Compound	Symmetry	Case	Functional	Remark	Result	measured
InSc5Y2N8	Cmmm	[010], [001] shear strain component = +0.75%	DFT (r2SCAN)	-	strain energy per atom 0.320 meV atom⁻¹; tangential stress 1.099 GPa	-
GeBi2S4	-	2D form, using the GeBi2Se4 cell parameters	DFT (r2SCAN)	doubtful	vacuum work function 6.38 eV	-
Fe7Ru	P-6m2	-	DFT (PBEsol)	-	formation energy from the elements 0.00 eV atom⁻¹	-
VBiTe4	P-6m2	-	DFT (PBE)	doubtful: it includes the strain energy of another functional's geometry	formation energy from the elements -0.04 eV atom⁻¹	-
CoSbO4	I-4m2	+0.8% (100) biaxial strain	SevenNet-l3i5 (machine-learned potential)	-	cell volume per atom 12.5 Å3/atom	-
KTiSSe	Pmm2	-	DFT (PBE)	-	mean density of states in a window of roughly ±0.2 eV centred on E_F 0.567 states/eV per atom; Fermi-surface average of v_F 1.233 10⁵ m/s; spin polarization near E_F 93.27 %; highest spin moment of any atom 1.188 Bohr magnetons	-
AlGaNAs	P3m1	-	DFT (PBEsol)	doubtful: differences from other cells or methods may come from unequal k-meshes, smearings or other settings; without LO-TO splitting	ω_max(Γ) 531 cm-1	-
In2HgAs2Br2	C2	[001], [010] shear strain component = +3.38%	DFT (PBE)	-	computed E_g (direct) 1.406 eV	-
Ce2NAs	P3m1	-	PET-OMat-S (machine-learned potential)	-	cell volume per atom 26.2 Å3/atom	-
face-centered cubic Co	-	-	DFT (PBE)	-	mean density of states in a window of roughly ±0.2 eV centred on E_F 1.193 states/eV per atom; Fermi-surface average of v_F 3.672 10⁵ m/s; spin polarization near E_F -74.48 %; Voigt–Reuss–Hill shear modulus 101.5 GPa; polycrystalline Young's modulus (Hill) 263.0 GPa; elastic modulus C11 292.7 GPa	Young's modulus = 199.7 GPa (β (fcc), 298 K), C11 = 225 GPa (298 K); Co (P63/mmc): shear modulus = 75 GPa
In5SbAs4	Cm	-	DFT (PBE)	-	formation energy from the elements -0.21 eV atom⁻¹	-
Ru2CuP2I2	F-43m	uniaxially strained by -1% along [111]	DFT (PBE)	-	cell volume per atom 21.3 Å3/atom	-